DFT results

monoclinic MnAg24Sb7O32 in No. 5 / r²SCAN (remark: the magnetic order is undecided) / largest atomic moment 2.54 μB / magnetisation 0.05 T / lead of parallel spins over the best other order -1 meV per magnetic atom
cubic GaCoMnV in No. 215 / r²SCAN / largest atomic moment 2.65 μB / magnetisation 0.01 T / size of the spin polarisation at Fermi level 70 %; vs measured: GaCoMnV (alloy, Fm-3m): saturation moment per atom 0.0925 μB (5 K, magnetization)
hexagonal Cr5Ge3C in No. 193 / r2SCAN+rVV10 / largest atomic moment 2.63 μB / magnetisation 0.90 T / size of the spin polarisation at Fermi level 72 % / lead of parallel spins over the best other order -15 meV per magnetic atom
BiMoO4 in Pnna / r²SCAN (remark: the magnetic order is undecided) / largest atomic moment 0.48 μB / magnetisation 0.13 T / lead of parallel spins over the best other order 3 meV per magnetic atom